Computed values

GaCu2Ag (P4/mmm); HSE12s; C44 72.87 GPa
orthorhombic carbon dioxide (Pbcn, #60); HSE06+D3; calculated smallest valence-to-conduction band gap at the same k-point 8.352 eV
Cs2ZnClI3 (Immm); rSCAN; electron band mass 0.49 m_0
In4BPAs4 (Imm2); GFN1-xTB (tight binding) (remark: without LO-TO splitting); highest phonon wavenumber at q = 0 (without LO–TO splitting) 669 cm-1
Ir2Rh4Al3Cd3 (Pmmm); HSE; calculated electronic band gap 0.00 eV
tetragonal Ga4MnNi5 (P4/mmm, #123), at 5 GPa; WC; magnetic moment 0.42 Bohr magnetons per atom
gray arsenic; PBEsol+D3(BJ); calculated electronic band gap 0.00 eV [experiment: As (grey amorphous): band gap 1.2 eV (300 K)]
CdHg7Te8 (R3m); BEEF-vdW (remark: doubtful: it includes the strain energy of another functional's geometry); E_f -0.07 eV per atom
orthorhombic hafnium diselenide (Pca21, #29); HSE; calculated smallest valence-to-conduction band gap at the same k-point 1.870 eV [experiment: HfSe2 (1T, P-3m1): smallest direct gap 2.02 eV (reflectivity)]
trigonal Pb7Sn2 (P-31m, #162); r²SCAN; average volume per atom 30.4 Å^3/atom
SiHBr3 (P63); DFT-LDA; average volume per atom 26.1 Å^3/atom
cubic neon (Fm-3m, #225); HSE03; electron band mass 0.77 m_0 [experiment: Ne (solid, Fm-3m): electron mass 0.5 m_e (from Wannier series of methyl iodide impurity, impurity absorption spectra)]
cubic Hf3Sn (Pm-3n, #223); HSE (remark: without LO-TO splitting); highest phonon wavenumber at q = 0 (without LO–TO splitting) 217 cm-1
TaNi2Si2 (I4/mmm); r²SCAN; E_f -0.51 eV per atom
trigonal As2MnO6 (P-31m, #162), spins up-up-down; AM05+U; magnetic moment 0.19 Bohr magnetons per atom
Ni2PtCu4Al3 (P3m1), at 8 GPa; GGA-PBEsol; density of states N(E) averaged over approximately EF ± 0.2 eV 0.386 states/eV per atom